DFT results

Compound & Symmetry & System & Functional & Average volume per atom [Å³/atom] & lab value \\
\hline
In3GaSb2P2 & Cmm2 & - & DFT-r2SCAN & 28.7 & - \\
Sn$_{2}$GeSiTe$_{8}$ & Pmmm & - & DFT-PBEsol & 32.9 & - \\
CaGe$_{2}$ & P6/mmm & - & PET-OMat-S (machine-learned potential) & 23.6 & - \\
Ti$_{2}$ZrHfGe$_{2}$Si$_{6}$ & C2 & - & PET-OMat-S (machine-learned potential) & 15.9 & - \\
SnCdTl$_{2}$Te$_{4}$ & I-42m & -0.75% [110] uniaxial strain & MACE-MPA-0 (machine-learned potential) & 35.1 & unstrained SnCdTl2Te4 (I-42m): volume = 32.02 Å³/atom (175 K, diffraction) \\
Ru$_{3}$MoZr$_{2}$Si$_{3}$ & Amm2 & -0.75% biaxial strain parallel to (001) & PET-OMAD-S (machine-learned potential) & 14.8 & - \\
Al$_{5}$In$_{2}$P$_{7}$ & I-4m2 & - & SevenNet-l3i5 (machine-learned potential) & 22.4 & - \\
Sn$_{2}$PdAu & P-3m1 & - & PET-OMat-S (machine-learned potential) & 22.2 & - \\
NiPtGeSi & Pm & +1% biaxial strain parallel to (010) & DFT-PBE & 14.7 & - \\
AlInSc$_{3}$N$_{5}$ & I4mm & +1% biaxial strain parallel to (110) & DFT-PBEsol & 11.2 & - \\
CdSb & Pbca & - & PET-MAD-S 1.6 (machine-learned potential) & 29.3 & volume = 28.46 Å³/atom (diffraction) \\
TaMoCo2 & Cmmm & - & revTPSS & 13.1 & - \\
MoV$_{4}$Ti & F-43m & -1.6% [001] uniaxial strain & CHGNet 0.3.0 (machine-learned potential) & 14.4 & - \\
CsCl-type LaMg & - & - & DFT-r2SCAN & 31.6 & volume = 31.17 Å³/atom (diffraction) \\
BaLi2S2 & P-3m1 & - & DFT (LDA) & 21.6 & - \\
GaInAsSb & Pmm2 & - & PET-OMat-S (machine-learned potential) & 29.9 & - \\
W$_{4}$Se$_{3}$Te$_{5}$ & Pm & - & rev-vdW-DF2 & 24.7 & - \\
AlNbTiC & P-3m1 & - & DFT-PBEsol & 14.0 & - \\
TiMo3S5Te3 & P3m1 & - & rev-vdW-DF2 & 20.4 & - \\
TiHfCSi & R3m & - & DFT-PBE & 14.5 & - \\
Zr4S2Se3Te3 & P3m1 & - & rVV10 & 27.2 & - \\
Sc3InN4 & R-3m & -1.5% uniaxial strain along [1-100] & CHGNet 0.3.0 (machine-learned potential) & 11.8 & - \\
AlIn$_{3}$NSb$_{3}$ & Pmm2 & -1% biaxial strain parallel to (001) & PBE+D3(BJ) & 27.8 & - \\
VTa$_{3}$O$_{10}$ & Pm & - & DFT-PBEsol & 13.3 & - \\